DFT results

We ran DFT-PBEsol on a neutral Cu vacancy (site 1 of 2) in AuCu3 (I4/mmm) (32-atom cell, Cu-rich) and found that its formation energy is 1.01 eV. We ran r2SCAN0 on Co substituting for Cr in Na2ScCrO4 (P2/m) (1 in 4) (remark: doubtful) and found that its computed largest spacing between adjacent energy levels near the Fermi level is 3.869 eV. We ran rVV10 on a nanosheet of YZnPS (R3̄m, rhombohedral) (1 layer thick) and found that its computed direct gap E_g,dir is 0.982 eV. We ran SCAN+rVV10 on Pb on the In site in Ba₃Pd₇In₂ (C2/m, monoclinic) (1-in-6 replacement) (remark: doubtful: it includes the strain energy of another functional's geometry) and found that its substitution energy E_sub is 0.63 eV. When a neutral vacant Mg site in BaMgAg (P4/nmm, tetragonal) (cell size N_atoms = 24) is calculated with DFT-HSE06, the DOS within ~0.4 eV of E_F is 0.637 states/eV per atom. We ran r2SCAN+rVV10 on Pt on the Zn site in orthorhombic perovskite zinc metagermanate (1-in-8 replacement) and found that its substitution energy E_sub is 5.19 eV. We ran DFT-PBEsol on a neutral Zn vacancy in Pt3AgZn2 (P4/mmm) (24-atom cell) and found that its DOS within ~0.4 eV of E_F is 0.402 states/eV per atom. We ran DFT-r2SCAN on antiperovskite Yb₃PbO (remark: doubtful) and found that its unit cell dimension a is 4.789 Å. When Yb3PbO (Pm-3m) is measured, a = 4.859 Å (diffraction). When the indium monobismuthide(112̄0) surface (P6̄m2, hexagonal) (15.4 Å thick film) is calculated with DFT (LDA), the WF is 4.03 eV. We ran SevenNet-l3i5 (machine-learned potential) on Sr₂LaYO₈ (Cm, monoclinic) and found that its cell volume per atom is 16.0 Å^3/atom. When Ba3Y2MoO9 (P-3m1) is calculated with vdW-DF-cx, the computed largest spacing between adjacent energy levels near the Fermi level is 1.881 eV and the computed E_gap (HOMO-LUMO) is 1.881 eV. We ran r2SCAN+D4 on the La₂BiTe(112̄0) surface (R3̄m, rhombohedral) (6.9 Å thick film) and found that its DOS within ~0.2 eV of E_F is 0.455 states/eV per atom. When the beta-TaNO(110) surface (P2₁/c, monoclinic) (3.5 Å thick film) is calculated with HSE12, the EA is 3.39 eV. We ran r2SCAN+rVV10 on the Mg₂ScPd(110) surface (F4̄3m, cubic) (7.1 Å thick film) and found that its WF is 3.84 eV. When Sc4BBrCl4 (C2/m) is calculated with OFR2, the DOS within ~0.4 eV of E_F is 0.388 states/eV per atom. When the Ca₂CuFeO₃Se(100) surface (P4/nmm, tetragonal) (5.7 Å thick film) is calculated with DFT-HSE06, the DOS within ~0.2 eV of E_F is 0.065 states/eV per atom and the maximum local spin moment is 3.934 Bohr magnetons. When Au₉Sn (C2/m, monoclinic) is calculated with GAM, the DOS within ~0.2 eV of E_F is 0.292 states/eV per atom. When Sr₂NiPt₅Ga₈ (I4/mmm, tetragonal) (pair in the close arrangement) is calculated with DFT-r2SCAN (remark: doubtful), the DOS within ~0.4 eV of E_F is 0.415 states/eV per atom. When Ca₂Zn₄Al₃Sn (C222, orthorhombic) is calculated with MACE-MPA-0 (machine-learned potential), the enthalpy of formation is -0.29 eV atom⁻¹. When NaScBi₂O₆ (R3, rhombohedral) is calculated with WC (remark: doubtful: it includes the strain energy of another functional's geometry), the enthalpy of formation is -1.80 eV atom⁻¹. We ran MACE-MPA-0 (machine-learned potential) on Mg on the Sc site in Sc₂Mn₃Al (R3̄m, rhombohedral) (1-in-8 replacement) and found that its substitution energy E_sub is 0.65 eV. We ran DFT-HSE06 on a neutral vacant Ti site (site 4 of 5) in Ti₁₂AgZn₃ (P4/mmm, tetragonal) (32-atom supercell, referenced to the pure elements) (remark: doubtful: it includes the strain energy of another functional's geometry) and found that its formation energy is 2.10 eV. We ran HISS+SOC on O on the N site (site 1 of 3) in TaNb₆C₂N₅ (P6̄m2, hexagonal) (20% O doping) and found that its DOS within ~0.4 eV of E_F is 0.192 states/eV per atom. When the AgSn₂Sb(112̄0) surface (R3̄m, rhombohedral) (6.3 Å thick film) is calculated with DFT-HSE06 (remark: doubtful: the cell's symmetry or starting geometry may have kept it from a lower structure), the WF is 4.11 eV. When the Pt₂NiSi₄(112̄0) surface (R3̄m, rhombohedral) (5.7 Å thick film) is calculated with DFT-HSE06, the DOS within ~0.2 eV of E_F is 0.296 states/eV per atom. When Ca10InHg5 (Cmmm) (close pair) is calculated with DFT-HSE06 (remark: doubtful: it includes the strain energy of another functional's geometry), the pairwise interaction energy ΔE_int (positive = repulsive) is -0.053 eV. When P substituting for O in AmO2 (Fm-3m) (1 in 16) is calculated with DFT-PBEsol (remark: doubtful), the DOS within ~0.4 eV of E_F is 0.905 states/eV per atom and the spin polarisation near the Fermi level is 98.07 %. We ran DFT-PBEsol on the NbMo₂Al₈(100) surface (C2/m, monoclinic) (13.6 Å thick film) and found that its WF is 3.97 eV. When DyTi2InGa3 (Fmm2) is calculated with DFT-PBEsol, the magnetic moment per atom is 0.66 μ_B/atom. We ran DFT-PBEsol on a neutral vacant Al site in Ga₂AlN₂P (P6₃mc, hexagonal) (cell size N_atoms = 36) and found that its DOS within ~0.4 eV of E_F is 0.195 states/eV per atom. When a sheet of Zr3S5Te is calculated with DFT-HSE06, the EA is 4.94 eV. We ran DFT (LDA) on the (110) surface of TiRu2Al (P4/mmm) (8.5 Å film) and found that its WF is 4.86 eV.